Computed values

crystal, symmetry, system, theory, remark, result, experimental value
LaMn2Ge2, I4/mmm, -, LDA, -, density of electronic states g(E) within roughly 0.2 eV on either side of the Fermi level 0.656 states/eV per atom; DOS spin polarization near E_F -10.76 %; max. atomic spin moment m_s 1.840 Bohr magnetons, "ordered moment 3.13 μB (for Mn, roughly, the total of in-plane spiral and ferromagnetic components, at 28 K, by neutron diffraction, on a powder)"
ScAl2N3, P3m1, -, revTPSS, -, volume per atom 11.9 Å³ per atom, -
CuSr2CBr, P4/mmm, -, PET-OMAD-S (machine-learned potential), -, bulk modulus B 51 GPa, -
MnI2, C2/m, +3.6% uniaxial strain along [010], LDA, doubtful, electron band mass 1.42 m_0, -